DFT results

PbRuO2S (P4/mmm) by MACE-MPA-0 (machine-learned potential) => lowest zone-center optical phonon frequency (negative if imaginary) -200.5 cm⁻¹
Bi2Te3, atomically thin sheet, -1% biaxial strain in its plane by PBE0@PBE => theoretical electronic band gap 2.22 eV
Cd7SeSTe5 (Cm, no. 8) by DFT (LDA) => average electron effective mass 0.05 m₀
zinc-blende GaBi (F-43m) by DFT-PBEsol => near-Fermi-level density of states (DOS, window half-width ≈ 0.2 eV) 0.095 states/eV per atom
AsGa2AlN4 (P-4m2, no. 115), at 9 GPa by PET-OMat-S (machine-learned potential) => atomic volume 11.8 Å³ per atom
Zn2PbSSe2 (P-3m1, no. 164) by DFT-PBE => elastic modulus C33 113.0 GPa, elastic modulus C44 29.07 GPa
BiLiO3 (C2/c, no. 15), on the lattice of LiNbO3 by DFT (LDA) => theoretical electronic band gap 1.41 eV [measured: unstrained BiLiO3 (Pccn): optical gap 1.7 eV (diffuse reflectance)]
Hf4NbN5 (I4/mmm), -2.4% biaxial strain in the (100) plane by PET-OMat-S (machine-learned potential) => E_strain 19.59 meV atom⁻¹, average of the two in-plane principal stresses (tension taken as positive) -11.75 GPa
Zn4CdSe5 (R3m, no. 160) by B3LYP => theoretical electronic band gap 2.21 eV [measured: Cd0.2Zn0.8Se (alloy, zincblende, F-43m): band gap 2.37 eV (film, 300 K, spectroscopic ellipsometry)]
CeIr5 (P6/mmm) by DFT-r2SCAN (remark: without LO-TO splitting) => highest-frequency Γ mode without LO–TO splitting 218 cm⁻¹
Hg8S5Se3 (P3m1, no. 156), +1.6% uniaxial strain along [0001] by DFT-PBEsol => lattice constant a 4.207 angstrom, cell parameter along the c axis 28.14 angstrom, volumetric mass density 7.709 g/cm³, average nearest-neighbor distance 2.573 angstrom, distance from mercury to the closest atom in its first coordination shell 2.542 angstrom, distance from mercury to the furthest atom in its first coordination sphere 2.670 angstrom
Ti2ZrPb3O9 (P4/mmm, no. 123) by DFT-PBEsol => mh* (harmonic average over directions) 0.421 m₀
MgLa2O4 (I4/mmm), +2.4% uniaxial strain along [110], other dimensions held by PBE+rVV10L => average electron effective mass 0.59 m₀
willemite-II Si3N4 (I-43d, no. 220), +1% uniaxial strain along [111] by DFT-PBEsol => atomic volume 9.7 Å³ per atom [measured: unstrained Si3N4 (P63/m): volume 10.39 Å³/atom (150 K, diffraction)]
WTe2, atomically thin sheet, +2% biaxial strain in its plane by DFT (LDA) => theoretical electronic band gap 0.99 eV
Al4HfZrC5 (R3m), -2% biaxial strain in the (11-20) plane by DFT (LDA) => near-Fermi-level density of states (DOS, window half-width ≈ 0.4 eV) 0.158 states/eV per atom